Simulation summary

PET-OMat-S (machine-learned potential) gives rhombohedral LAO (R-3c) (+3% biaxial strain in the (11-20) plane, other dimensions held) a strain energy E_s of 25.16 meV atom⁻¹ and an avg. in-plane stress (+ = tension) of 11.38 GPa.
HSE06@PBE gives Ge5HfN8 (Pm) a calculated lowest direct bandgap of 2.892 eV.
WC predicts that Hf2NiCu (Amm2) has a volume of 16.0 A^3/atom.
PBEsol+D3 gives Cd2SSe (P4/mmm) a lowest q = 0 optical phonon frequency ν_opt (minus sign if imaginary) of 39.94 cm-1.
PET-OMAD-S (machine-learned potential) predicts that CdSe (Fm-3m) has a volume of 22.3 A^3/atom. As measured, CdSe (P63mc) has a volume of 28.05 Å³/atom (diffraction).
LAK predicts that Ga2Al2N2AsP (P2) (remark: doubtful) has a density of states N(E) averaged over approximately E_F ± 0.2 eV of 0.030 states/eV per atom.
r²SCAN predicts that CdZn2SeTe2 (Cm) (on the lattice of CdZn2STe2) (remark: without LO-TO splitting) has a maximum zone-center phonon frequency (no LO-TO splitting) of 222 cm-1.
GGA-PBEsol predicts that TaSiC2 (P3m1) (+3% biaxial strain in the (0001) plane) has a calculated band-gap energy of 0.00 eV.
rigid-ion Morse (force field) predicts that Ge2SnSiO8 (Pm) has a volume of 9.7 A^3/atom.
GGA-PBEsol predicts that In3Ga (Cmmm) (at 2 GPa) (remark: doubtful) has an average Fermi velocity of 10.93 10⁵ m/s.
GGA-PBE gives VMo2Si6 (Fmmm) a volume of 13.4 A^3/atom.
GGA-PBE gives BaCaHf2O6 (P4/mmm) (remark: doubtful: it includes the strain energy of another functional's geometry) a formation energy from the elements of -3.28 eV/atom.
GGA-PBEsol predicts that PbCdSeTe (R3m) has a lowest q = 0 optical phonon frequency ν_opt (minus sign if imaginary) of 60.08 cm-1.
WC predicts that BST50 (P4mm) (remark: doubtful) has a harmonic mean of the directional hole effective masses of 1.242 m₀.
r²SCAN gives Ge2ZrTiO8 (P2) (+0.75% biaxial strain in the (001) plane) a first-shell Ge bond distance (max.) of 1.970 Å and a lattice strain Δd/d_0 of the (001) planes of -0.943 %.
GGA-PBE predicts that Ti2CrSi6 (C222) has a volume of 13.4 A^3/atom.